DFT results

compound & space group & system & theory & remark & result & observed \\
\hline
TaNbMoP$_3$ & Cm, no. 8 & (010) face, 9.8 Å thick layer & DFT-PBEsol & - & density of electronic states g(E) within roughly 0.2 eV on either side of the Fermi level 0.610 states/eV per atom & - \\
SrMgIn$_3$ & I$\bar{4}$m2, no. 119 & (100) face, 4.7 Å thick layer & DFT-r2SCAN & doubtful & density of electronic states g(E) within roughly 0.2 eV on either side of the Fermi level 0.346 states/eV per atom & - \\
CrIr$_3$ & Pm$\bar{3}$m, no. 221 & (311) face, 5.7 Å thick layer & DFT-r2SCAN & - & density of electronic states g(E) within roughly 0.2 eV on either side of the Fermi level 1.062 states/eV per atom; spin polarisation of the electronic states near the Fermi level 28.54 %; max. atomic spin moment m$_s$ 3.299 μ_B & - \\
YTiNbIr$_2$ & I$\bar{4}$m2, no. 119 & (100) face, 8.6 Å thick layer & DFT-HSE06 & - & density of electronic states g(E) within roughly 0.2 eV on either side of the Fermi level 0.740 states/eV per atom & - \\
Hf$_2$B$_3$ & Cmcm, no. 63 & (100) face, 6.9 Å thick layer & optPBE-vdW & - & density of electronic states g(E) within roughly 0.2 eV on either side of the Fermi level 0.541 states/eV per atom & - \\
RuNi$_2$Al$_3$ & P4/mmm, no. 123 & - & DFT-PBEsol & - & density of electronic states g(E) within roughly 0.2 eV on either side of the Fermi level 0.369 states/eV per atom; Hill-averaged shear modulus G$_H$ 100.6 GPa; Young's modulus E in the Hill approximation 255.5 GPa; C11 271.0 GPa; C12 150.8 GPa; C13 124.9 GPa & - \\
Cr$_4$Ni & Fmmm, no. 69 & (001) face, 9.9 Å thick layer & DFT-PBEsol & - & density of electronic states g(E) within roughly 0.2 eV on either side of the Fermi level 1.168 states/eV per atom & - \\
Pt$_2$Ga$_2$Al & P$\bar{3}$m1, no. 164 & - & HSE12 & - & density of electronic states g(E) within roughly 0.2 eV on either side of the Fermi level 0.146 states/eV per atom & - \\
AuAg$_3$In & R3m, no. 160 & (11$\bar{2}$0) face, 8.9 Å thick layer & DFT (LDA) & - & density of electronic states g(E) within roughly 0.2 eV on either side of the Fermi level 0.389 states/eV per atom & - \\
Pd$_3$Se$_2$ & R32, no. 155 & - & optB88-vdW & - & density of electronic states g(E) within roughly 0.2 eV on either side of the Fermi level 0.358 states/eV per atom & - \\
Ca$_2$CuO$_2$Cl$_2$ & I4/mmm, no. 139 & - & DFT-r2SCAN & - & density of electronic states g(E) within roughly 0.2 eV on either side of the Fermi level 0.119 states/eV per atom & - \\
Pd$_3$Te$_2$ & Cmcm, no. 63 & (110) face, 11.1 Å thick layer & DFT-r2SCAN & doubtful & density of electronic states g(E) within roughly 0.2 eV on either side of the Fermi level 0.480 states/eV per atom & - \\
Y$_3$Te$_2$S$_2$ & C2/m, no. 12 & - & DFT-PBEsol & - & density of electronic states g(E) within roughly 0.2 eV on either side of the Fermi level 0.258 states/eV per atom; Hill-averaged shear modulus G$_H$ 30.09 GPa; Young's modulus E in the Hill approximation 76.47 GPa; polycrystalline Poisson's ratio ν (Hill average) 0.271; v$_L$ (polycrystal) 4.288 km s⁻¹; polycrystalline transverse sound velocity 2.405 km s⁻¹ & - \\
NbRhCoGa & F$\bar{4}$3m, no. 216 & (110) face, 10.7 Å thick layer & DFT-r2SCAN & - & density of electronic states g(E) within roughly 0.2 eV on either side of the Fermi level 0.409 states/eV per atom; spin polarisation of the electronic states near the Fermi level 19.34 %; max. atomic spin moment m$_s$ 1.563 μ_B & - \\
Y3PTe2 & P-3m1 & (10-10) surface, 10.7 Å film & r2SCAN+SOC & - & density of electronic states g(E) within roughly 0.2 eV on either side of the Fermi level 0.526 states/eV per atom & - \\
Mg4RhAu2Ag & R-3m & (11-20) surface, 11.3 Å film & r2SCAN+SOC & - & density of electronic states g(E) within roughly 0.2 eV on either side of the Fermi level 0.365 states/eV per atom & - \\
V$_8$Ru & I4/mmm, no. 139 & (101) face, 8.4 Å thick layer & HISS & - & density of electronic states g(E) within roughly 0.2 eV on either side of the Fermi level 0.827 states/eV per atom & - \\
TaW2 & C2/m & - & vdW-DF-cx & - & density of electronic states g(E) within roughly 0.2 eV on either side of the Fermi level 0.408 states/eV per atom & - \\
HoAu$_2$ & I4/mmm, no. 139 & (001) face, 4.5 Å thick layer & DFT-PBEsol & doubtful & density of electronic states g(E) within roughly 0.2 eV on either side of the Fermi level 1.349 states/eV per atom & - \\
AuAl & Pnma, no. 62 & - & DFT-HSE06 & - & density of electronic states g(E) within roughly 0.2 eV on either side of the Fermi level 0.197 states/eV per atom & - \\
La$_2$Rh$_2$Pd & P4/mbm, no. 127 & - & EV93 & - & density of electronic states g(E) within roughly 0.2 eV on either side of the Fermi level 0.471 states/eV per atom & - \\
Cu2Al & I41/amd & (001) surface, 16.7 Å film & DFT-HSE06 & - & density of electronic states g(E) within roughly 0.2 eV on either side of the Fermi level 0.218 states/eV per atom & - \\
Co$_2$PtNi$_2$Al$_5$ & P4/mmm, no. 123 & (110) face, 4.0 Å thick layer & vdW-DF2 & - & density of electronic states g(E) within roughly 0.2 eV on either side of the Fermi level 0.825 states/eV per atom & - \\
MgHf$_5$Ir$_6$ & Immm, no. 71 & (001) face, 6.5 Å thick layer & HSEsol & doubtful & density of electronic states g(E) within roughly 0.2 eV on either side of the Fermi level 0.517 states/eV per atom & - \\
HoTiGe & P4/nmm, no. 129 & - & mBEEF & - & density of electronic states g(E) within roughly 0.2 eV on either side of the Fermi level 2.217 states/eV per atom; spin polarisation of the electronic states near the Fermi level -64.40 %; max. atomic spin moment m$_s$ 3.647 μ_B & ordered moment 10 μB (for Ho, 2 K, neutron powder diffraction) \\
La3Y2Au3 & - & (001) film, about 11 Å thick (on the ordered crystal's own axes) & DFT (LDA) & - & density of electronic states g(E) within roughly 0.2 eV on either side of the Fermi level 1.442 states/eV per atom & - \\
CaIrGaSn & Cmc2$_1$, no. 36 & - & SCAN+rVV10 & - & density of electronic states g(E) within roughly 0.2 eV on either side of the Fermi level 0.441 states/eV per atom & - \\
CaMgAgGa & F-43m & (110) surface, 4.9 Å film & DFT-r2SCAN & - & density of electronic states g(E) within roughly 0.2 eV on either side of the Fermi level 0.422 states/eV per atom & - \\
Sc2CrC2 & C2/m & (001) surface, 11.0 Å film & HSE03 & - & density of electronic states g(E) within roughly 0.2 eV on either side of the Fermi level 0.491 states/eV per atom & - \\
rock-salt YSb & Fm-3m & - & DFT-r2SCAN & - & density of electronic states g(E) within roughly 0.2 eV on either side of the Fermi level 0.111 states/eV per atom & - \\
CoCu$_6$Al & R$\bar{3}$m, no. 166 & (11$\bar{2}$0) face, 10.1 Å thick layer & DFT-HSE06 & - & density of electronic states g(E) within roughly 0.2 eV on either side of the Fermi level 0.285 states/eV per atom; max. atomic spin moment m$_s$ 1.987 μ_B & - \\
Co$_8$Cu & I4/mmm, no. 139 & (001) face, 5.2 Å thick layer & DFT-PBEsol & - & density of electronic states g(E) within roughly 0.2 eV on either side of the Fermi level 1.325 states/eV per atom; max. atomic spin moment m$_s$ 1.876 μ_B & - \\